Q: What does r2SCAN meta-GGA give for ordered W0.75Mo0.25Si2 in P4/mmm, #123?
A: The net magnetization is 0.00 μB per atom.

Q: What does r2SCAN meta-GGA give for SrEuC2O6 in Pmm2, #25?
A: The largest local moment is 6.81 μ_B, the spontaneous magnetization is 0.71 T and the E(lowest non-FM order) − E(FM) is 1 meV per magnetic atom.

Task: estimate the r2SCAN meta-GGA result for Ni4YB in P6/mmm, #191.
Answer: average volume per atom 12.2 Å^3/atom

Task: estimate the r2SCAN+rVV10 result for YB in R-3m.
Answer: formation energy from the elements -0.43 eV per atom

Q: What does G0W0 from r2SCAN give for Ti2BaN2Se2 in Immm, #71?
A: The smallest vertical quasi-particle gap at the G₀W₀ level with an r²SCAN reference is 1.03 eV and the difference between the direct and fundamental band gaps (G0W0 from r2SCAN) is 0.00 eV.

Task: estimate the r2SCAN meta-GGA result for GaZnFe6 in P-6m2, #187.
Answer: density ρ 8.03 g/cm3, energy above the convex hull of competing phases 50 meV atom⁻¹, energy of cohesion 4.06 eV per atom and DOS at E_F 0.67 per eV per atom

Q: What does PBEsol+DMFT at 600 K with a fixed double counting give for MnFe3B in Cmcm (double counting: fixed, kelvin: 600)?
A: The magnetic-ion contribution to the states at the poorer edge of the DMFT gap (0 if there is no gap or a wide band sets it) is 0.0 %.

Task: estimate the r2SCAN+rVV10 result for Rb2SiSeS2 in C2/m, #12.
Answer: density ρ 3.14 g/cm3, energy above the convex hull of competing phases -1 meV atom⁻¹ and energy of cohesion 3.82 eV per atom

Q: What does r2SCAN meta-GGA give for FeCaAs2 in P-1, #2?
A: The formation energy from the elements is -0.73 eV per atom.

In experiments on MnCaSi2O6 (C2/c), the density is 3.52 g/cm³ (johannsenite).
Q: What does GGA-PBE give for MnCaSi2O6 in C2/c, #15?
A: The density ρ is 3.44 g/cm3, the energy above the convex hull of competing phases is 32 meV atom⁻¹ and the energy of cohesion is 5.96 eV per atom.

Q: What does r2SCAN meta-GGA give for Ca2GeSiN4 in Pbca, #61?
A: The density ρ is 3.88 g/cm3, the energy above the convex hull of competing phases is 0 meV atom⁻¹ and the energy of cohesion is 5.10 eV per atom.

When Cs2SeCl6 (Fm-3m) is measured, the volume is 30.00 Å³/atom (diffraction).
Q: What does GGA-PBE give for Cs2SeCl6 in Fm-3m, #225?
A: The average volume per atom is 33.7 Å^3/atom.